When orthorhombic GeSe (-1.5% biaxial strain in the (001) plane) is calculated with BEEF-vdW (remark: without LO-TO splitting), the ω_max(Γ) is 229 1/cm. Experimentally, unstrained GeSe (gamma, hexagonal layered, P63mc) has a highest zone-centre phonon of 269 cm⁻¹ (Raman spectroscopy).

We ran r2SCAN+SOC on MgZnZr2Bi2 in Imma and found that its D(E) averaged from about 0.4 eV below to about 0.4 eV above E_F is 0.460 states/eV per atom and its energy of mixing ΔE_mix (reference states: MgZrBi and ZnZrBi, both in space group P4/nmm) is 11.86 meV/atom.

When MgHg2ZnTe4 in R3m is calculated with r²SCAN, the a-axis lattice constant is 4.552 Å, the c is 44.55 Å, the mass per unit volume is 6.240 g/cm³ and the average nearest-neighbour interatomic distance is 2.756 Å.

We ran HSEsol on Ca8SnGeP2 in I4/mmm (at 3 GPa) and found that its cell volume per atom is 27 Å^3/atom.

We ran r2SCAN+D3(BJ) on Si3GeN4 in Pm and found that its formation energy from the elements is -0.8 eV/atom.

We ran HSE on GeSi5C2 in P3m1 and found that its D(E) averaged from about 0.2 eV below to about 0.2 eV above E_F is 0.131 states/eV per atom.

We ran optB88-vdW on Sc2PbSnO6 in R3 (+3% biaxial strain in the (0001) plane) and found that its strain energy per atom is 20.39 meV/atom and its mean in-plane stress σ_∥ (positive = tensile) is 8.302 GPa.

We ran GGA-PBEsol on Mg6PbO8 in Fm-3m and found that its Voigt–Reuss–Hill shear modulus is 84.46 GPa, its VRH-averaged elastic modulus E is 206.6 GPa, its c11 is 203.9 GPa, its c12 is 84.57 GPa and its c44 is 106.6 GPa.

We ran HSE on TiTa2Mn3 in P4/mmm (remark: doubtful: it includes the strain energy of another functional's geometry) and found that its formation energy from the elements is 0.4 eV/atom.

When BaZn in Pm-3m is calculated with BLYP (remark: doubtful: it relaxed to a cell whose proportions differ from the given one's by over 8%), the ρλ perpendicular to the c-axis is 13.70 10⁻¹⁶ Ω m² and the ρλ along the c-axis is 12.63 10⁻¹⁶ Ω m².

We ran r²SCAN on Mo2IrRh in P4/mmm (+1.6% biaxial strain in the (001) plane) and found that its cell volume per atom is 15 Å^3/atom.

When CdAt2 in R-3m is calculated with rVV10, the formation energy from the elements is -0.6 eV/atom.